Computed values

ZrGeSi2O8 [P3m1]
functional: MACE-MPA-0 (machine-learned potential)
remark: without LO-TO splitting
highest zone-center phonon: 1108 cm-1

Nb6Zn7 [R-3m], -4.5% biaxial strain in the (0001) plane
functional: SCAN
density of states within about 0.4 eV of the Fermi level: 0.557 states/eV per atom

L10 GaMn [P4/mmm]
functional: DFT (PBEsol)
magnetic moment: 1.26 μB/atom

IrCo2Ag [P4/mmm]
functional: DFT (PBE)
Drude plasma energy (along c): 6.264 eV
resistivity times mean free path, ρλ (mean over directions): 6.538 10⁻¹⁶ Ω m²
resistivity times mean free path, ρλ (in the basal plane): 6.592 10⁻¹⁶ Ω m²
resistivity times mean free path, ρλ (along c): 6.433 10⁻¹⁶ Ω m²

2H-SiC [P63mc], at 10 GPa
functional: DFT (PBE)
volume: 10.1 Å³/atom
lab value: SiC (P63mc) at ambient pressure: volume 10.34 Å³/atom (diffraction)

ordered Mg0.5Zn0.5O [R3m]
functional: PBE0
computed band gap: 3.90 eV
lab value: Mg0.5Zn0.5O (alloy): band gap 4.5 eV (film, metastable solid solution)

As3Sb [Pm], at 2 GPa
functional: PET-OMAD-S+D3(BJ) (machine-learned potential)
remark: without LO-TO splitting
highest zone-center phonon: 203 cm-1

Ag4AsF [R-3m], at 10 GPa
functional: DFT (PBEsol)
density of states within about 0.2 eV of the Fermi level: 0.163 states/eV per atom

LaBa2SbO6 [R-3], -2% biaxial strain in the (0001) plane
functional: PET-OMat-S (machine-learned potential)
lowest optical phonon at the zone centre (negative if imaginary): -56.45 cm⁻¹

Ga2Sn2Te5 [P-3m1], on the lattice of Ge2Ga2Te5
functional: rev-vdW-DF2
remark: doubtful
density of states within about 0.2 eV of the Fermi level: 0.473 states/eV per atom

SrCaTi2O6 [Pmm2]
functional: DFT (PBEsol)
volume: 11.7 Å³/atom

LiHF2 [R-3m]
functional: HSE06@PBE
computed band gap: 10.54 eV

IrPdGe [P4/nmm], on the lattice of PdNiGe
functional: DFT (PBE)
mean distance to the nearest neighbour: 2.368 Å
mean distance from the Ir site to its 12 nearest neighbours: 2.660 Å

CoRh7Ru6 [P3m1], +2% biaxial strain in the (0001) plane
functional: DFT (PBEsol)
density of states within about 0.4 eV of the Fermi level: 1.252 states/eV per atom
spin polarisation near the Fermi level: -1.37 %
largest spin moment on one atom: 1.564 μB

InScO3 [P63/mmc]
functional: hybrid DFT (HSE06)
computed smallest direct gap: 3.943 eV

spinel Y2CdSe4, +0.75% shear strain between [110] and [001]
functional: DFT (LDA)
computed smallest direct gap: 0.376 eV

Ag3Bi2SbS6 [P-3m1]
functional: DFT (PBE)
formation energy: -0.20 eV/atom

AlMgNi6C2 [P4/mmm], -1.5% biaxial strain in the (001) plane
functional: DFT (PBE)
density of states within about 0.2 eV of the Fermi level: 0.552 states/eV per atom
energy relative to the unstrained cell: 5.868 meV/atom
mean in-plane stress, positive in tension: -5.877 GPa

LaY3Pt4Bi4 [Cm]
functional: DFT (PBEsol)
shortest distance from La to its first shell of neighbours: 2.943 Å
longest distance from La to its first shell of neighbours: 2.962 Å

ZrAg2BaTe4 [Cmm2], +3% uniaxial strain along [100]
functional: DFT (PBE)
volume: 35.8 Å³/atom

ordered CdSe0.75S0.25 [P-43m], +0.5% biaxial strain in the (001) plane
functional: DFT (PBE)
volume: 28.9 Å³/atom

TiCrC2 [R-3m]
functional: DFT (PBEsol)
density of states within about 0.2 eV of the Fermi level: 0.479 states/eV per atom
mean Fermi velocity: 2.878 10⁵ m/s

ordered W0.5Mo0.5O3 [P21], +1.5% uniaxial strain along [100]
functional: DFT (r2SCAN)
remark: doubtful: the cells may differ in a second way, such as a distortion that only some of them made, so their differences needn't come from the stated change
electron effective mass: 0.51 m_e

V2Mo2O11 [R-3m], -0.5% uniaxial strain along [0001]
functional: r2SCAN+D3(BJ)-ATM
electron effective mass: 0.70 m_e